When LiBaP (P4/nmm) is calculated with GGA-PBEsol (remark: without LO-TO splitting), the top optical phonon is 393 cm⁻¹.

As measured, H3BOF4 (P-1) has a = 4.758, b = 6.047, c = 6.352 Å (on the paper's own axes). We ran r2SCAN+D3(BJ) on H3BOF4 (P-1) (remark: doubtful: two programs disagree under rVV10) and found that its lattice constant a is 4.456 Å.

We ran DFT-LDA on InSi<sub>2</sub> (R-3m) and found that its energy of formation is 0.2 eV per atom.

When ZnPdNiIn (F-43m) is calculated with SevenNet-l3i5 (machine-learned potential), the lowest optical phonon at the zone centre (negative if imaginary) is 114.8 cm⁻¹.

We ran DFT-LDA on Mo<sub>2</sub>CrS<sub>2</sub>Se<sub>4</sub> (P3m1) (ε<sub>biax</sub> = -3% in the (0001) plane, all other strains zero) (remark: not the ground state; doubtful) and found that its energy relative to the unstrained cell is 27.87 meV/atom and its mean in-plane stress, positive in tension is -8.563 GPa.

We ran GGA-PBEsol on Mg<sub>3</sub>Y<sub>2</sub>La (P4/mmm) (in the Mg<sub>3</sub>Y<sub>2</sub>Sc lattice) and found that its mean distance to the nearest neighbour is 3.182 Å and its mean distance from the La site to its 8 nearest neighbours is 3.279 Å.

When Au<sub>2</sub>Ag<sub>8</sub>InSb (C2/m) (pressurized to 5 GPa) is calculated with GGA-PBEsol, the lowest optical phonon at the zone centre (negative if imaginary) is 57.64 cm⁻¹.

We ran r2SCAN+rVV10 on HfZrS<sub>2</sub>Te<sub>2</sub> (P-3m1) ((0001) biaxial strain, ε = +1%) and found that its density of states within about 0.2 eV of the Fermi level is 0.269 states/eV per atom, its energy relative to the unstrained cell is 2.155 meV/atom and its mean in-plane stress, positive in tension is 1.157 GPa.

We ran HSE on Ca<sub>2</sub>ZnF<sub>6</sub> (P-3m1) and found that its volume is 12 Å³ per atom.

We ran GGA-PBEsol on Bi<sub>2</sub>Se<sub>3</sub> (P2<sub>1</sub>/m) and found that its lowest optical phonon at the zone centre (negative if imaginary) is 35.96 cm⁻¹.

When ZnCdAl<sub>2</sub>I<sub>8</sub> (P1) is calculated with SevenNet-l3i5+D3(BJ) (machine-learned potential), the lowest optical phonon at the zone centre (negative if imaginary) is 22.59 cm⁻¹.

When Mg<sub>2</sub>Cd<sub>2</sub>ZnSe<sub>5</sub> (I-4m2) is calculated with GGA-PBEsol (remark: doubtful), the mean electronic relative permittivity is 6.311, the mean lattice thermal conductivity at 300 K is 4.812 W/(m K), the lattice thermal conductivity across the c axis at 300 K is 5.527 W/(m K), the mean lattice thermal conductivity at 300 K with a single isotope of each element is 4.940 W/(m K) and the long-wavelength refractive index (mean over directions) is 2.512.

We ran HSE on CrHfAs2 (P-3m1) (+2% biaxial strain in the (0001) plane) and found that its volume is 19 Å³ per atom.

When ZrTaRu<sub>2</sub> (Fm-3m) is calculated with AM05, the volume is 16 Å³ per atom.

When LaPd<sub>2</sub>As<sub>2</sub> (Fmmm) is calculated with PET-OMat-S (machine-learned potential), the volume is 20 Å³ per atom.

When ScGaAl<sub>2</sub>N<sub>4</sub> (P-42m) ((001) biaxial strain, ε = +0.5%) is calculated with r²SCAN, the computed band gap is 3.5 eV.

When Al<sub>3</sub>AsSb<sub>2</sub> (P3m1) is calculated with DFT-LDA, the mean electron mass is 0.11 electron masses.

We ran MACE-MPA-0 (machine-learned potential) on Zr2Ti2PbAs (I4mm) (on the lattice of Zr2Ti2PbSb) and found that its lowest optical phonon at the zone centre (negative if imaginary) is 70.46 cm⁻¹.

We ran GGA-PBEsol on ZrTiCuIn (P4mm) and found that its lattice constant a is 3.014 Å, its lattice constant c is 7.706 Å, its density is 7.532 g/cm³ and its mean distance to the nearest neighbour is 2.763 Å.

We ran PBEsol+U on ZrNH (F-43m) (remark: without LO-TO splitting) and found that its top optical phonon is 1140 cm⁻¹.

When BaSi2 (P4332) is calculated with SOGGA, the lowest optical phonon at the zone centre (negative if imaginary) is 55.28 cm⁻¹.

We ran DFT-LDA on In<sub>2</sub>GaAl<sub>3</sub>P<sub>6</sub> (P-4m2) and found that its computed band gap is 1.5 eV.

When Sr<sub>4</sub>Au<sub>2</sub>N (I4/mmm) is calculated with r2SCAN+SOC, the volume is 29 Å³ per atom.

We ran OFR2 on HfZn (P4/mmm) (on the lattice of TiZn) and found that its density of states within about 0.2 eV of the Fermi level is 0.688 states/eV per atom and its mean Fermi velocity is 5.155 10⁵ m/s.

We ran PET-OMat-S (machine-learned potential) on IrNiSi<sub>4</sub> (R-3m) and found that its volume is 15 Å³ per atom.

We ran GFN1-xTB (tight binding) on beta-Ga<sub>2</sub>O<sub>3</sub> (-1% uniaxial deformation along [010]) and found that its energy relative to the unstrained cell is 0.610 meV/atom and its uniaxial stress, positive in tension is -1.701 GPa.

When TaTi<sub>2</sub>MoCo<sub>2</sub> (Fmm2) is calculated with GGA-PBEsol, the lowest optical phonon at the zone centre (negative if imaginary) is 130.0 cm⁻¹, the electron-phonon coupling constant λ is 0.557 and the electrons' mean free path at 300 K is 1.853 nm.

When Ba<sub>2</sub>Au<sub>4</sub>ZnGaIn<sub>2</sub> (C222) ((001) biaxial strain, ε = -1%) is calculated with r2SCAN+SOC, the density of states within about 0.2 eV of the Fermi level is 0.530 states/eV per atom, the energy relative to the unstrained cell is 0.819 meV/atom and the mean in-plane stress, positive in tension is -0.492 GPa.

We ran r²SCAN on Ga<sub>2</sub>SiO<sub>5</sub> (Pnnm) and found that its energy of formation is -2.4 eV per atom.

When AuSnBi (P3m1) is calculated with r²SCAN, the energy of formation is 0.0 eV per atom.

When CaTl2I4 (C2/m) (at 2 GPa) is calculated with r²SCAN, the volume is 37 Å³ per atom.

When Cu<sub>2</sub>Ag (Fd-3m) (in the Cu<sub>2</sub>In lattice) is calculated with r²SCAN, the density of states within about 0.2 eV of the Fermi level is 0.313 states/eV per atom, the Drude plasma energy (mean over directions) is 6.766 eV and the resistivity times mean free path, ρλ (mean over directions) is 10.13 10⁻¹⁶ Ω m².